First-principles data

Formula & Space group & lab value & Functional & Volume [Å³ per atom] \\
\hline
Sr2(O2)F2 & C2/m, monoclinic & - & r2SCAN & 15.5 \\
KTeF5 & Pbcm, orthorhombic & volume 17.39 Å³/atom (diffraction) & r2SCAN & 17.3 \\
DyFe2Al10 & Cmcm & - & r2SCAN & 15.3 \\
CuInTeS & I212121 & - & r²SCAN+rVV10 & 25.1 \\
MnTaOF5·4H2O & P2_1, monoclinic & - & r²SCAN+U+rVV10 & 9.9 \\
CuZn2GaTe4 & I-4, tetragonal & - & r2SCAN & 27.9 \\
YCu & Pm-3m, cubic & - & r2SCAN & 20.8 \\
BaCdS2 & Pnma, orthorhombic & volume 26.38 Å³/atom (diffraction) & r²SCAN+rVV10 & 26.3 \\